Computed values

Li2CuI3 (Cmc21) by HSE06 → net magnetic moment 0.00 μB per atom
HfMn (Pm-3m) by r2SCAN → volume 17.8 Å³ per atom
TiTa2B6 (P6/mmm), interstitial H by r2SCAN → binding energy of one added H atom -2.50 eV, volume that one added H atom takes up 2.6 Å³, change of the cell's net moment with one H atom added 0.00 μB
KBaGaTeO6 (F-43m) by HSE06 → theoretical band gap 1.20 eV
AgAl5Te8 (P-42m) by r2SCAN+rVV10 → net magnetic moment 0.00 μB per atom
MoAs2Te2 (P3m1) by optB86b-vdW → volume 25.5 Å³ per atom
Ce2Ta2C3 (31-1) surface (C2/m) by PBEsol → work function 2.97 eV
Sr7CrTa4V4O24 (Cmm2) by HSE06 → density 6.58 g/cm³, energy above competing phases 33 meV/atom
PbGe7O16 (-112) surface (P1) by r2SCAN (remark: may be polar) → surface energy 0.65 J/m²
Ir4Si3As2Te3 (P1) by r2SCAN+rVV10 → shear modulus 99 GPa, Young's modulus 244 GPa
Ga2SeS (P321) by optB86b-vdW → volume 24.1 Å³ per atom
K2PdP2 (Cmcm) by r2SCAN+rVV10 → net magnetic moment 0.00 μB per atom
TaSiS (P4/nmm) by r2SCAN → shear modulus 39 GPa, Young's modulus 96 GPa
InZr6Sn16RuO48 (P-31m) by r2SCAN → density 6.52 g/cm³, energy above competing phases 112 meV/atom, cohesive energy 5.40 eV/atom
zinc orthovanadate (Zn3V2O8) (P-1) by GW (G0W0@r2SCAN) → theoretical band gap 4.60 eV [measured: Zn3V2O8 (Cmce): band gap 2.96 eV (powder, UV-vis absorption edge with integrating sphere)]
CaPd2O5 (Cmcm), helium interstitial (He_i) by r2SCAN (remark: in a cell of 32 atoms) → binding energy of one added He atom -0.85 eV, volume that one added He atom takes up 7.5 Å³
ThHf2N4 (Pnma), neutral nitrogen vacancy (VN), N-rich by r2SCAN → formation energy 2.47 eV
Co2ZnB2 (Pmmn) by r2SCAN → density 7.73 g/cm³, energy above competing phases 65 meV/atom, cohesive energy 4.83 eV/atom, states at Fermi level 0.30 per eV per atom
CaHfW2N6 (22-1) surface (C2/c) by r2SCAN → surface energy 1.35 J/m²
Ag2MgSn2Cl8 (C2/m) by a search for surface states (r2SCAN+rVV10) (remark: may differ on a face or cut of like energy) → theoretical reach of empty surface states into the gap 0.00 eV, theoretical reach of filled surface states into the gap 0.08 eV, theoretical part of the gap that surface states fill 0.08 eV
Ni21Sn2B20 (I4/mmm) by r2SCAN → net magnetic moment 0.00 μB per atom
NaBa31O31Br (I4mm) by PBE0 → density 5.89 g/cm³, energy above competing phases 25 meV/atom
NbSi2N4 (P-6m2) by r2SCAN → volume 11.7 Å³ per atom
Ba3V6O17(O2) (P1) by evGW0 → theoretical band gap 4.70 eV
W4O5(PO4)4 (P1) by r2SCAN+U → volume 13.3 Å³ per atom
Lu12Zr11PO41N (Cm) by r2SCAN → volume 15.4 Å³ per atom
Y5GaTe4 (31-2) surface (C2/m) by RPBE (remark: on (31−2), N next to Y, H to Ga and Y) → barrier to splitting gaseous NH3 in RPBE 0.25 eV, barrier to splitting adsorbed NH3 in RPBE 0.99 eV, transition-state energy for splitting NH3 in RPBE 0.25 eV, energy of NH3's fragments side by side in RPBE -0.71 eV
CoRhGe2 (P21/c) by r2SCAN → density 9.01 g/cm³, energy above competing phases 11 meV/atom, cohesive energy 4.80 eV/atom, states at Fermi level 0.07 per eV per atom
SnB6 (P-3m1) by r2SCAN → mean surface energy of the equilibrium shape 1.22 J/m², share of the equilibrium shape on its main form of face 40 %, flatness of the equilibrium shape 1.51, elongation of the equilibrium shape 1, sphericity of the equilibrium shape 0.88, formation energy of a 5 nm particle 0.197 eV per atom
Au2SiO3 (P41) by the study of doping limits (r2SCAN, against HSE06's band edges) → p-type doping limit above the valence-band top -0.21 eV, n-type doping limit below the conduction-band bottom 1.83 eV
Ba2CeThO6 (P21/c) by r2SCAN → formation energy -3.52 eV per atom
Tm5GaTe4 (C2/m) by r2SCAN → shear modulus 38 GPa, Young's modulus 95 GPa